| formula | symmetry | system | method | remark | result | experiment |
|---|---|---|---|---|---|---|
| MnPS3 | C2/m | - | PBE0 | - | computed smallest valence-to-conduction band gap at the same k-point 3.736 eV; highest spin moment of any atom 4.421 μB | band gap 3.0 eV (monoclinic), ordered moment 4.43 μB (monoclinic layered, antiferromagnetic, for Mn, neutron powder diffraction) |
| wurtzite AlN | P6_3mc, No. 186 | +3.6% shear strain between [0001] and [1-100] | r²SCAN+D3(BJ)-ATM | - | min. optical phonon freq. at Γ (imag. as negative) 248.9 cm^-1; orientationally averaged electronic relative permittivity εr,∞ 4.197 | unstrained AlN (P63mc): electronic permittivity 4.6 |
| Cu2InGaO4 | Imm2 | - | r2SCAN | - | lattice parameter a 3.134 Å; unit-cell parameter b 23.02 Å; lattice parameter c 5.473 Å; volumetric mass density 6.317 g cm⁻³; mean nearest-neighbour distance 1.901 Å | - |
| PdCo5 | Amm2, No. 38 | +1.5% biaxial strain in the (001) plane | PBEsol | - | lattice parameter a 8.237 Å; unit-cell parameter b 2.579 Å; lattice parameter c 12.84 Å; volumetric mass density 9.766 g cm⁻³; mean nearest-neighbour distance 2.446 Å; shortest center-to-vertex distance in the Co coordination polyhedron 2.385 Å | - |
| MoZrN2 | P-3m1, No. 164 | - | LDA | - | formation energy -1.26 eV per atom | - |
| Cs5Cl4I | P4/mmm | - | PBEsol | doubtful: it includes the strain energy of another functional's geometry | formation energy -1.86 eV per atom | - |
| h-ScN | P63/mmc | - | WC | - | computed smallest valence-to-conduction band gap at the same k-point 1.060 eV | ScN (rock-salt, Fm-3m): smallest direct gap 2.1 eV |
| SiGe | R-3m, No. 166 | +1% biaxial strain in the (10-10) plane | Tersoff (force field) | - | volume 21.6 Å³/atom | - |
| Cd13Na | Fm-3c, No. 226 | - | LDA | doubtful | DOS within ~0.4 eV of EF 0.226 states/eV per atom | - |
| wurtzite ZnTe | P6_3mc, No. 186 | at 6 GPa | SCAN | - | computed electronic band gap 1.95 eV | ZnTe (P63mc): band gap 2.3 eV (nanostructure, micro-photoluminescence of single nanowires at room temperature) |
| Au2CaBaSi2 | Pmm2, No. 25 | - | PBEsol | - | volume 24.3 Å³/atom | - |
| Al4NiPtIr2 | Pm, No. 6 | on the lattice of Ir2PtNiSi4 | PBE | - | computed electronic band gap 0.00 eV | - |
| TaFePb2O6 | P4/mmm, No. 123 | - | MACE-MPA-0 (machine-learned potential) | - | volume 13.3 Å³/atom | - |
| Zn2Be2STe3 | Cm, No. 8 | - | PBEsol | - | electron effective mass 0.23 m0 | - |
| Na3Sb | Pmm2, No. 25 | - | PBE | - | volume 28.9 Å³/atom | Na3Sb (P63/mmc): volume 29.48 Å³/atom (diffraction) |
| GaTlSeTe | P3m1, No. 156 | - | PET-OMat-S+D3(BJ) (machine-learned potential) | - | volume 30.1 Å³/atom | - |
| GaB5P6 | Cm, No. 8 | - | GFN1-xTB (tight binding) | - | volume 13.6 Å³/atom | - |
| Re2W2Se7Te | P3m1, No. 156 | - | PBE+D3(BJ) | - | computed electronic band gap 0.00 eV | - |
| AlGa3In2P6 | P3m1, No. 156 | - | SevenNet-0 (machine-learned potential) | without LO-TO splitting | highest-frequency Γ mode without LO–TO splitting 384 cm^-1 | - |
| Mg2GeO4 | P-3m1 | +1% biaxial strain in the (0001) plane, other dimensions held | PBE | doubtful | harmonic average of the effective mass of holes over crystal directions 4.269 m0 | - |
| V2WHfO8 | Pmmm, No. 47 | - | MACE-MPA-0 (machine-learned potential) | without LO-TO splitting | highest-frequency Γ mode without LO–TO splitting 741 cm^-1 | - |
| NiCoGeSi | P2_1, No. 4 | -1.5% biaxial strain in the (010) plane, other dimensions held | SevenNet-0 (machine-learned potential) | - | E_strain 6.801 meV atom⁻¹; mean biaxial stress (tension positive) -6.434 GPa | - |
| GaRuFe2 | Fm-3m, No. 225 | - | PBEsol | - | lattice parameter a 5.828 Å; volumetric mass density 9.481 g cm⁻³; mean nearest-neighbour distance 2.523 Å | - |
| InAlO3 | R3c | +4.5% biaxial strain in the (0001) plane | PBE0@PBE | - | computed smallest valence-to-conduction band gap at the same k-point 3.914 eV | - |